Task: estimate the GGA-PBEsol result for the (001) surface of BaTeO3 (P21/m) (13.5 Å film).
Answer: E_vac − E_CBM 2.72 eV

Q: What does HSE give for the (010) face of Ga3AlN3P (Cm, No. 8) (5.0 Å thin film)?
A: The E_vac − E_CBM is 3.56 eV.

Q: What does RPBE give for the (110) surface of antifluorite Li2S (Fm-3m) (8.1 Å film)?
A: The E_vac − E_CBM is 1.22 eV.

Task: estimate the optB86b-vdW result for the (001) face of silicon-III (13.3-Å-thick slab passivated with hydrogen).
Answer: E_vac − E_CBM 4.35 eV

Task: estimate the HSE result for the (11-20) face of PbSnSSe (R3m, No. 160) (4.2 Å thin film).
Answer: E_vac − E_CBM 3.17 eV

Task: estimate the rev-vdW-DF2 result for a 2D slab of tungsten disulfide (WS2) (P63/mmc, No. 194) (thickness of 3 layers).
Answer: E_vac − E_CBM 4.25 eV
Measurements on WS2 (R3m) find an electron affinity of 3.62 eV (film, 1 layer, inverse photoemission with UPS).

Q: What does GGA-PBEsol give for a 2D slab of Mo3WTe8?
A: The E_vac − E_CBM is 3.71 eV.

Task: estimate the PBE+D3(BJ) result for a (100) film of SrZnPF (about 8 Å thick, with Cd for the outermost Zn).
Answer: E_vac − E_CBM 3.04 eV

Q: What does GGA-PBEsol give for a 2D slab of platinum diselenide (PtSe2)?
A: The E_vac − E_CBM is 4.34 eV.

Q: What does r²SCAN give for the (110) face of rock-salt zinc oxide (10.7 Å thin film)?
A: The E_vac − E_CBM is 4.95 eV.
Experiment gives ZnO (P63mc) an electron affinity of 4.5 eV.

Q: What does HSE give for a sheet of ZrSnS2Se2 (Pm) (3 layers) (remark: doubtful)?
A: The E_vac − E_CBM is 6.44 eV.

Task: estimate the GGA-PBE result for the (010) face of monoclinic zirconium dioxide (P21/c, No. 14) (7.9 Å thin film).
Answer: E_vac − E_CBM 1.69 eV
In experiments on ZrO2 (phase not stated), the electron affinity is 2.07 eV.

Task: estimate the GGA-PBE result for the (11-20) face of InGaN2 (R3m, No. 160) (6.8 Å thin film).
Answer: E_vac − E_CBM 4.54 eV

Q: What does HSE give for a 2D slab of CdMnBr2Cl2?
A: The E_vac − E_CBM is 3.49 eV.

Task: estimate the GGA-PBE result for the (11-20) surface of CuPt-ordered AlGaAs2 (R3m) (8.1 Å film).
Answer: E_vac − E_CBM 4.05 eV

Q: What does PBE+D3(BJ) give for the (110) surface of tetragonal SiS2 (I-42d) (10.0 Å film)?
A: The E_vac − E_CBM is 4.32 eV.

Q: What does HSEsol give for the (010) face of hafnium titanate (HfTiO4) (P21/m, No. 11) (7.3 Å thin film)?
A: The E_vac − E_CBM is 3.50 eV.

Q: What does GGA-PBEsol give for the (001) face of cadmium antimonide (CdSb) (Pbca, No. 61) (17.1 Å thin film)?
A: The E_vac − E_CBM is 4.04 eV.

Q: What does GGA-PBE give for the (110) face of KNaGeF6 (F-43m, No. 216) (5.9 Å thin film)?
A: The E_vac − E_CBM is 2.78 eV.

Task: estimate the GGA-PBEsol result for a sheet of PtSSe (remark: doubtful).
Answer: E_vac − E_CBM 4.79 eV

Q: What does GGA-PBE give for the (0001) face of corundum-type indium(III) oxide (7.2 Å thin film)?
A: The E_vac − E_CBM is 4.77 eV.
In the lab, In2O3 (Ia-3) shows an electron affinity of 4.5 eV.

Q: What does HSE06+D3(BJ) give for the (100) face of Lu4S5O (C2, No. 5) (14.7 Å thin film)?
A: The E_vac − E_CBM is 2.64 eV.

Q: What does GGA-PBEsol give for the (110) face of rock-salt lead selenide (13.1 Å thin film)?
A: The E_vac − E_CBM is 3.96 eV.
Experimentally, PbSe (Fm-3m) has an electron affinity of 4.2 eV.

Q: What does GGA-PBE give for the (001) face of beta-ruthenium tetraphosphide (11.6 Å thin film)?
A: The E_vac − E_CBM is 4.79 eV.

Q: What does GGA-PBE give for the (001) face of scandium aluminate (ScAlO3) (C2/m, No. 12) (5.8 Å thin film)?
A: The E_vac − E_CBM is 3.09 eV.

Q: What does PW91 give for the (010) face of GeSiO4 (P21/c, No. 14) (8.7 Å thin film)?
A: The E_vac − E_CBM is 5.55 eV.

Q: What does GGA-PBE give for a 2D slab of Ga2TeS (remark: doubtful)?
A: The E_vac − E_CBM is 4.14 eV.

Q: What does SCAN give for the (001) surface of ZnAs (Pbca) (11.5 Å film)?
A: The E_vac − E_CBM is 4.11 eV.

Q: What does DFT-LDA give for the (010) surface of ZnGeN2 (P21/c) (9.6 Å film)?
A: The E_vac − E_CBM is 4.55 eV.

Task: estimate the DFT-LDA result for a 2D slab of In3GaSe4 (Cm, No. 8) (thickness of 2 layers) (remark: doubtful).
Answer: E_vac − E_CBM 4.65 eV

Q: What does GGA-PBEsol give for the (11-20) face of CdZnO2 (R3m, No. 160) (5.0 Å thin film)?
A: The E_vac − E_CBM is 4.56 eV.

Task: estimate the PW91 result for a 2D slab of In2GaS3.
Answer: E_vac − E_CBM 4.25 eV